TiGeO4 (space group Cm), neutral H interstitial, 36-atom cell
functional: r2SCAN
calculated largest gap near E_F: 3.014 eV
calculated energy gap between occupied and unoccupied states: 0.000 eV

Sr2ZnTeO6 (space group C2/m), O-site N (NO) (5-fold site), 1 in 24
functional: HSE06
calculated largest gap near E_F: 2.256 eV
calculated energy gap between occupied and unoccupied states: 2.256 eV
total spin moment per cell: 1 μ_B
maximum local spin moment: 0.698 μ_B
experiment: undoped Sr2ZnTeO6 (C2/m): band gap = 4.14 eV (powder, 298 K, diffuse reflectance)

AgCuCdGeSe4 (space group I-4), Au substituting for Ag, 1 in 4
functional: HSE06
calculated largest gap near E_F: 0.711 eV
calculated energy gap between occupied and unoccupied states: 0.711 eV

CoSb2-type IrN2
functional: evGW@r2SCAN
calculated largest gap near E_F: 1.037 eV
calculated energy gap between occupied and unoccupied states: 1.037 eV

Ga6P2As3Sb (space group Pmm2)
functional: TM
calculated largest gap near E_F: 0.554 eV
calculated energy gap between occupied and unoccupied states: 0.554 eV

CoSeBr (space group P-1), Bi substituting for Se, 1 in 12
functional: r2SCAN
calculated largest gap near E_F: 0.571 eV
calculated energy gap between occupied and unoccupied states: 0.571 eV

CdHg3Zn2Te6 (space group Pm)
functional: rMGGAC
calculated largest gap near E_F: 1.242 eV
calculated energy gap between occupied and unoccupied states: 1.242 eV

Ag3PSe4 (space group P-43n)
functional: r2SCAN
calculated largest gap near E_F: 0.412 eV
calculated energy gap between occupied and unoccupied states: 0.412 eV

CuHg2GaTe4 (space group I-4), neutral Te antisite on the Hg site (TeHg) (site 1 of 2), 32-atom cell
functional: HSE12
remark: doubtful
calculated largest gap near E_F: 0.983 eV
calculated energy gap between occupied and unoccupied states: 0.983 eV

In2Al3PAs4 (space group R3m)
functional: DD-r2SCANH
calculated largest gap near E_F: 1.613 eV
calculated energy gap between occupied and unoccupied states: 1.613 eV

NbS2Br2, Br-site Te (TeBr) in a sheet, 1 in 12
functional: PBEsol
remark: doubtful
calculated largest gap near E_F: 0.944 eV

Pb4SSe3 (space group P4/mmm), neutral native Se interstitial (Se(i)), 32-atom cell
functional: HSE06@PBE
calculated largest gap near E_F: 0.616 eV
calculated energy gap between occupied and unoccupied states: 0.616 eV

Ge3Si (space group R3m)
functional: HSE06
calculated largest gap near E_F: 1.147 eV
calculated energy gap between occupied and unoccupied states: 1.147 eV

In3GaSeS3 (space group Pm), neutral In vacancy (VIn) (next to 1 In, 2 S and 1 Se), 32-atom cell
functional: v2-sregTM
remark: doubtful
calculated largest gap near E_F: 0.864 eV

SrCuF4 (space group I4/mcm)
functional: TASK
calculated largest gap near E_F: 4.869 eV
calculated energy gap between occupied and unoccupied states: 2.136 eV

2H delafossite AgAlO2, Al-site Te (TeAl), 1 in 8
functional: HSE06
calculated largest gap near E_F: 1.171 eV
calculated energy gap between occupied and unoccupied states: 0.000 eV
experiment: undoped AgAlO2 (Pna21): band gap = 2.95 eV (powder)

Ga4Al2PAs5 (space group Pm)
functional: HSE06
calculated largest gap near E_F: 2.034 eV
calculated energy gap between occupied and unoccupied states: 2.034 eV

Cu2ZnSnS4 (space group Pmn2_1)
functional: r2SCAN
calculated largest gap near E_F: 0.677 eV
calculated energy gap between occupied and unoccupied states: 0.392 eV

In2Ga4BP7 (space group Cm), neutral Ga-on-In antisite (site 1 of 2), 28-atom cell
functional: TASK
calculated largest gap near E_F: 1.413 eV
calculated energy gap between occupied and unoccupied states: 1.413 eV

In3Al3As4Sb2 (space group Cm), neutral Sb antisite on the In site (SbIn) (next to 3 As and 1 Sb), 36-atom cell
functional: M08-HX
calculated largest gap near E_F: 2.511 eV
calculated energy gap between occupied and unoccupied states: 2.511 eV

Sn2As2Te5 (space group P-3m1), Te-site S (STe) (next to 3 As), 1 in 20
functional: LDA
calculated largest gap near E_F: 0.284 eV
calculated energy gap between occupied and unoccupied states: 0.284 eV

In8As7Sb (space group R3), neutral As antisite on the In site (AsIn) (site 1 of 4), 32-atom cell
functional: HSE06
calculated largest gap near E_F: 0.420 eV
calculated energy gap between occupied and unoccupied states: 0.420 eV

RbCl (space group R3m), Cl-site S (SCl) (site 2 of 2), 7.14% S
functional: CAM-B3LYP
remark: doubtful
calculated largest gap near E_F: 5.305 eV
experiment: undoped RbCl (NaCl structure, Fm-3m): band gap = 8.35 eV

CaTiF6 (space group R-3)
functional: DD-PBE0
calculated largest gap near E_F: 10.50 eV
calculated energy gap between occupied and unoccupied states: 10.50 eV